Simulation summary

* Sn₂FeMn₅ (Amm2), -1% uniaxial strain along [010]: PBEsol cell volume per atom 13.1 Å³/atom
* Ge₃Si₃N₈ (R3̄m), -2.4% uniaxial strain along [0001]: PET-OMAD-S (machine-learned potential) cell volume per atom 8.9 Å³/atom
* Zn₄CdS₅ (I4̄m2): PBEsol calculated energy band gap 1.54 eV [experiment: Zn4CdS5 (alloy, F-43m): band gap = 3.25 eV (film, 190 nm, optical absorption)]
* IrTi₅Hf₂Si₈ (Pm): PBE calculated energy band gap 0.00 eV
* α-caustic soda (Cmcm), -4.5% uniaxial strain along [010]: PBE average Poisson strain 0.362 %
* Cu₃InO₂ (R3̄m): PBE D(E) averaged from about 0.2 eV below to about 0.2 eV above E_F 0.043 states/eV per atom
* hawleyite (cadmium monosulfide): PBEsol Hill-averaged shear modulus G_H 17.50 GPa, polycrystalline Young's modulus (Hill) 47.95 GPa, elastic stiffness coefficient c11 74.11 GPa, elastic stiffness coefficient c12 54.84 GPa, elastic stiffness coefficient c44 26.09 GPa [experiment: CdS (hexagonal, P63mc): shear modulus = 15 GPa (polycrystal, 293 K), Young's modulus = 42 GPa (polycrystal, 293 K)]
* SiGe (P3m1): GW (G₀W₀@PBE) calculated energy band gap 0.85 eV [experiment: Si0.5Ge0.5 (alloy, amorphous): optical gap = 1.43 eV (film, hydrogenated a-Si,Ge:H, about 50 at.% Ge, magnetron sputtered, Tauc plot)]
* wurtzite AlN (P63mc), +2% biaxial strain in the (0001) plane: PBE0@PBE calculated direct gap E_g,dir 5.807 eV [experiment: unstrained AlN (adamantine, P63mc): band gap = 6.2 eV (300 K)]
* fluorite-type CoSi2 (Fm-3m): PBE cell volume per atom 12.9 Å³/atom [experiment: volume = 12.87 Å³/atom (diffraction)]
* IrV₂C₂ (Cmcm): PBE a-axis length 3.060 angstrom, lattice constant b 9.677 angstrom, c-axis lattice parameter 13.76 angstrom
* Mo₂WTaSe₈ (Cm), +0.75% uniaxial strain along [001]: PBE+D3(BJ) d_max from Mo to its first coordination shell 2.551 angstrom, average Poisson strain -0.134 %
* MoWSe₂Te₂ (P6̄m2), -1.5% biaxial strain in the (0001) plane: optB88-vdW cell volume per atom 23.7 Å³/atom
* ZnSnO₂ (P4mm): PBE+D3 E_form -1.28 eV per atom
* MnCs₄As₂Cl₁₂ (R3̄m), +0.75% uniaxial strain along [1-100]: PET-OMat-S+D3(BJ) (machine-learned potential) total energy per atom referenced to zero strain 0.134 meV per atom, applied uniaxial stress (σ > 0 for tension) 0.192 GPa
* AgTe₂Se (I4/mmm): r2SCAN (remark: doubtful) D(E) averaged from about 0.2 eV below to about 0.2 eV above E_F 0.504 states/eV per atom
* hexagonal epsilon-niobium(III) nitride, started as P63/mmc (form 1): MACE-MPA-0 (machine-learned potential) E_form -1.00 eV per atom [experiment: NbN (phase not stated): formation enthalpy = -235.1 kJ/mol (298 K)]
* ZrHf₂GeO₈ (Cmmm): PBEsol cell volume per atom 11.7 Å³/atom
* NiPtGeSi (P4mm): PBE D(E) averaged from about 0.2 eV below to about 0.2 eV above E_F 0.287 states/eV per atom
* TiRu (Pm3̄m), on the lattice of RuZr: LDA calculated energy band gap 0.00 eV [experiment: unstrained TiRu (B2, Pm-3m): band gap = 0 eV (a metal, no gap)]
* sodium lanthanum titanate (P4/mmm): PBE (remark: doubtful: it includes the strain energy of another functional's geometry) E_form -3.02 eV per atom
* ZnPtGe₂ (P3̄m1): PBE bulk modulus 82 GPa
* NiMg₃RbF₉ (P6̄c2): r2SCAN largest atomic spin magnetic moment 1.780 μ_B
* NaK₂Cl₃ (P3̄m1), +2.4% biaxial strain in the (0001) plane: PBE ε(0) 6.7
* MgCd2Co3O6 (P3m1): MACE-MPA-0 (machine-learned potential) min. optical phonon freq. at Γ (imag. as negative) 25.83 1/cm
* α-PbO2-type germanium(IV) oxide: rigid-ion Morse (force field) cell volume per atom 9.3 Å³/atom [experiment: GeO2 (P42/mnm): volume = 9.26 Å³/atom (diffraction)]
* Hf3Zr2C4N (Cm), -3% biaxial strain in the (100) plane: PBEsol d_max from Zr to its first coordination shell 2.325 angstrom, ε_⊥ (normal to the (100) plane) 1.601 %
* Ti₃ZrO₈ (C222), +2% uniaxial strain along [001]: GFN1-xTB (tight binding) total energy per atom referenced to zero strain 2.133 meV per atom, applied uniaxial stress (σ > 0 for tension) 3.117 GPa
* Lu₄PO₄Cl (C2/m): HSE06@PBE calculated energy band gap 1.34 eV
* MoW₄ (R3̄m): AM05 D(E) averaged from about 0.2 eV below to about 0.2 eV above E_F 0.486 states/eV per atom
* AlTiO₃ (R32): SevenNet-0 (machine-learned potential) Hill-averaged shear modulus G_H 96.08 GPa, polycrystalline Young's modulus (Hill) 248.8 GPa, elastic stiffness coefficient c11 332.6 GPa, elastic stiffness coefficient c12 145.9 GPa, elastic stiffness coefficient c13 134.2 GPa, elastic stiffness coefficient c33 326.3 GPa
* lead zirconate titanate 50/50 (P4mm): r2SCAN effective mass of electrons 0.90 m0